DFT results

## Al4Ge3O24Sb4Si in Pmm2, No. 25
G0W0 from r2SCAN results
calculated band gap by G0W0: 5.02 eV

## BaLu2O7Pr2 in Cmc21, No. 36, against: Si
G0W0 from r2SCAN results
remark: 4f levels left out
calculated band gap by G0W0: 6.13 eV

## β-OPb in Pbcm, No. 57, atoms: as cut, against: water
G0W0 from r2SCAN results
calculated band gap by G0W0: 3.11 eV
experimental value: band gap = 2.8 eV (massicot (β), approximate value)

## Al3GaO6 in C2/m, No. 12
G0W0 from r2SCAN results
calculated band gap by G0W0: 6.96 eV
experimental value: Al3GaO6 (alloy, R-3c): band gap = 7.88 eV (film, XPS energy-loss onset)

## Bi2CaNa6O10Sr in C2, No. 5, against: water
G0W0 from r2SCAN results
calculated band gap by G0W0: 3.57 eV

## Ba2HfO4 in I4/mmm, No. 139
G0W0 from r2SCAN results
calculated band gap by G0W0: 5.32 eV

## Bi2F4O in Cmcm, No. 63
G0W0 from r2SCAN results
calculated band gap by G0W0: 4.22 eV

## B3Ga2O9Tl in Cc, No. 9
G0W0 from r2SCAN results
calculated band gap by G0W0: 4.82 eV

## F5H2In in P-1, No. 2
G0W0 from r2SCAN results
calculated band gap by G0W0: 9.83 eV

## CsF4NbO in C2, No. 5
G0W0 from r2SCAN results
calculated band gap by G0W0: 7.99 eV

## BaZn3O4 in P21/m
G0W0 from r2SCAN results
calculated band gap by G0W0: 3.77 eV

## C2Mg in P42/mnm, No. 136
G0W0 from r2SCAN results
calculated band gap by G0W0: 4.75 eV

## O14V2W3 in P1, No. 1
G0W0 from r2SCAN results
calculated band gap by G0W0: 3.05 eV

## AlSiTe in R-3m, No. 166
G0W0 from r2SCAN results
calculated band gap by G0W0: 1.89 eV

## AlAs3Ga2Ge3O18 in P321, No. 150
G0W0 from r2SCAN results
calculated band gap by G0W0: 3.30 eV

## Bi2O12SbSc3 in P2/c, No. 13
G0W0 from r2SCAN results
calculated band gap by G0W0: 3.19 eV

## B27BeMg3Y in Cm, No. 8
G0W0 from r2SCAN results
calculated band gap by G0W0: 1.63 eV

## La3AlO6 in Cmc21
G0W0 from r2SCAN results
calculated band gap by G0W0: 6.85 eV

## Cs12HfSiTe2F16 in R-3m
G0W0 from r2SCAN results
calculated band gap by G0W0: 4.88 eV

## Zn2PI in I-42d
G0W0 from r2SCAN results
calculated band gap by G0W0: 3.07 eV

## BiClMoO4 in C2/m, No. 12
G0W0 from r2SCAN results
calculated band gap by G0W0: 2.68 eV

## K2BaO2 in P-3m1
G0W0 from r2SCAN results
calculated band gap by G0W0: 4.21 eV

## AlO6Sm3 in Cmc21, No. 36
G0W0 from r2SCAN results
remark: 4f levels left out
calculated band gap by G0W0: 6.52 eV

## Ba2O6SrTe in I4/m, No. 87
G0W0 from r2SCAN results
calculated band gap by G0W0: 6.18 eV

## K2S2SeTi in C2/c, No. 15
G0W0 from r2SCAN results
calculated band gap by G0W0: 2.51 eV

## As3Ge2LiO12 in R-3c, No. 167
G0W0 from r2SCAN results
calculated band gap by G0W0: 5.52 eV

## CdZn7P16 in Pc
G0W0 from r2SCAN results
calculated band gap by G0W0: 2.10 eV

## CsGaO8S2 in P-3, No. 147
G0W0 from r2SCAN results
calculated band gap by G0W0: 8.81 eV

## O8RbSbTa2 in P2/c, No. 13
G0W0 from r2SCAN results
calculated band gap by G0W0: 5.03 eV

## F3H3Hg2O2 in P21, No. 4
G0W0 from r2SCAN results
calculated band gap by G0W0: 3.95 eV

## 2H-CSi, against: water
G0W0 from r2SCAN results
calculated band gap by G0W0: 3.51 eV
experimental value: band gap = 3.3 eV (2H, 298 K, indirect, approximate)

## BiF2Ga3O6 in Cmmm, No. 65
G0W0 from r2SCAN results
calculated band gap by G0W0: 2.45 eV